Ir<sub>3</sub>Tm<sub>5</sub> in P6<sub>3</sub>/mcm, No. 193
functional: DFT (r2SCAN)
atomic volume: 22 Å3/atom

Sr6Rh2Au in P-31m
functional: DFT (r2SCAN)
atomic volume: 38 Å3/atom

Ti<sub>5</sub>Hf in Immm, No. 71
functional: DFT (r2SCAN)
atomic volume: 18 Å3/atom

Sn<sub>2</sub>AlSc<sub>6</sub> in P-62m, No. 189
functional: DFT (r2SCAN)
atomic volume: 24 Å3/atom

Sn<sub>3</sub>FeV<sub>12</sub> in Pmmm, No. 47
functional: DFT (r2SCAN)
atomic volume: 14 Å3/atom

Y3Al2Si4 in C2/m
functional: DFT (r2SCAN)
atomic volume: 20 Å3/atom

CsCl-type IrTi
functional: DFT (r2SCAN)
atomic volume: 15 Å3/atom
experiment: IrTi (P4/mmm): volume 14.74 Å³/atom (diffraction)

MgCo<sub>2</sub>P<sub>2</sub>O<sub>8</sub> in C2/c, No. 15
functional: r2SCAN+U
atomic volume: 11 Å3/atom

Ga<sub>2</sub>IrLa<sub>8</sub> in C2/m, No. 12
functional: DFT (r2SCAN)
atomic volume: 30 Å3/atom

InZnIr<sub>2</sub>Co<sub>2</sub>Hf<sub>2</sub> in P-4m2, No. 115
functional: DFT (r2SCAN)
atomic volume: 16 Å3/atom

Sn<sub>3</sub>Ag<sub>5</sub>Sr<sub>2</sub> in Ibam, No. 72
functional: DFT (r2SCAN)
atomic volume: 25 Å3/atom

K2Li2ThSe4 in C2/m
functional: r2SCAN+rVV10
atomic volume: 27 Å3/atom

MoTlF<sub>4</sub> in C2/c, No. 15
functional: r2SCAN+U
atomic volume: 16 Å3/atom

ZrNp<sub>2</sub>Tl<sub>2</sub>Se<sub>6</sub> in C2/m, No. 12
functional: r2SCAN+rVV10
atomic volume: 31 Å3/atom

AgCuRhMg in F-43m, No. 216
functional: DFT (r2SCAN)
atomic volume: 15 Å3/atom

VCr<sub>4</sub>Te<sub>8</sub> in P-3m1, No. 164
functional: r2SCAN+rVV10
atomic volume: 25 Å3/atom

Sr<sub>2</sub>O<sub>2</sub>H<sub>2</sub>ICl in P3m1, No. 156
functional: DFT (r2SCAN)
atomic volume: 21 Å3/atom

In<sub>2</sub>CuBa<sub>6</sub>N in C2/m, No. 12
functional: DFT (r2SCAN)
atomic volume: 39 Å3/atom

ZrRbCs<sub>2</sub>Cl<sub>6</sub> in R-3m, No. 166
functional: r2SCAN+rVV10
atomic volume: 35 Å3/atom

Ga<sub>4</sub>Ag<sub>4</sub>Y<sub>3</sub> in Immm, No. 71
functional: DFT (r2SCAN)
atomic volume: 20 Å3/atom

CdAgCsF<sub>6</sub> in Imma, No. 74
functional: DFT (r2SCAN)
atomic volume: 18 Å3/atom

VCo<sub>3</sub>Se<sub>2</sub>S<sub>2</sub> in Cmm2, No. 35
functional: DFT (r2SCAN)
atomic volume: 20 Å3/atom

MgSc<sub>3</sub>N in C2/m, No. 12
functional: DFT (r2SCAN)
atomic volume: 19 Å3/atom

PuCs<sub>2</sub>I<sub>4</sub>Br<sub>2</sub> in C2/m, No. 12
functional: r2SCAN+rVV10
atomic volume: 42 Å3/atom

InPd<sub>7</sub> in I4/mmm, No. 139
functional: DFT (r2SCAN)
atomic volume: 15 Å3/atom

Ca3Ag2Au2 in Cmmm
functional: DFT (r2SCAN)
atomic volume: 24 Å3/atom

Pd3Pt2Sb2 in C2/m
functional: DFT (r2SCAN)
atomic volume: 18 Å3/atom

PuCrSr<sub>2</sub>O<sub>6</sub> in P-1, No. 2
functional: r2SCAN+U
atomic volume: 13 Å3/atom

Pd<sub>6</sub>FeV<sub>2</sub> in Fmmm, No. 69
functional: DFT (r2SCAN)
atomic volume: 14 Å3/atom

In<sub>8</sub>PdSc<sub>2</sub> in P4/mmm, No. 123
functional: DFT (r2SCAN)
atomic volume: 22 Å3/atom

Na<sub>4</sub>Ni<sub>7</sub>P<sub>6</sub>O<sub>24</sub> in Cm, No. 8
functional: r2SCAN+U
atomic volume: 11 Å3/atom
experiment: volume 11.13 Å³/atom (diffraction)

CoAl2O4 in P3m1
functional: r2SCAN+U
atomic volume: 10 Å3/atom